r²SCAN+D4 predicts that a 2D form of Te2Se in R3m (1 layer) (remark: doubtful) has an ionization potential (IP) of 5.8 eV.
Experiment gives CaSnO3 (Pnma) an ionisation energy of 8.207 eV (film, 17 nm, in situ UPS). r²SCAN+rVV10 gives the (11-20) surface of CaSnO3 in R-3 (8.3 Å film) an ionization potential (IP) of 6.5 eV.